MoSeTe (P-6m2); optB88-vdW; elastic modulus C13 17.59 GPa; elastic modulus C33 60.79 GPa; elastic modulus C44 15.96 GPa
LaRu₃Pb₂ (P6/mmm); DFT (PBEsol); magnetization M 0.10 μB per atom
CaMgRb₂F₆ (Fm-3m), +1% axial strain in the [001] direction; HSE06@PBE; calculated bandgap 8.88 eV
Al₃ScN₄ (P-43m); DFT (PBE); lowest optical phonon frequency at Γ (imaginary shown as negative) 268.3 cm-1; orientationally averaged electronic relative permittivity εr,∞ 5.381
B2 NiAl (Pm-3m); r2SCAN meta-GGA; volume per atom 11.7 A^3/atom; vs lab value: volume 11.96 Å³/atom (diffraction)
Mo₂NbGe₆ (C222); PBE+SOC; calculated bandgap 0.00 eV
GeSi₇C₈ (R3m); PET-OMAD-S (machine-learned potential); lowest optical phonon frequency at Γ (imaginary shown as negative) 93.58 cm-1
In₃P₂Sb (P3m1); DFT (PBEsol); volume per atom 28.1 A^3/atom
HfZr₂Se₆ (P-3m1); WC (remark: doubtful: it includes the strain energy of another functional's geometry); heat of formation -1.07 eV/atom
Sc₂Cd₃SnO₈ (Cm); revTPSS; calculated bandgap 1.12 eV
α-magnesium antimonide, (11-20) in-plane biaxial strain of -0.5%; DFT (PBEsol); lowest optical phonon frequency at Γ (imaginary shown as negative) 75.58 cm-1
Nb₄Zn₃In₆Si₃ (Pmm2); PET-OMat-S (machine-learned potential) (remark: without LO-TO splitting); highest optical phonon frequency at Γ 290 cm-1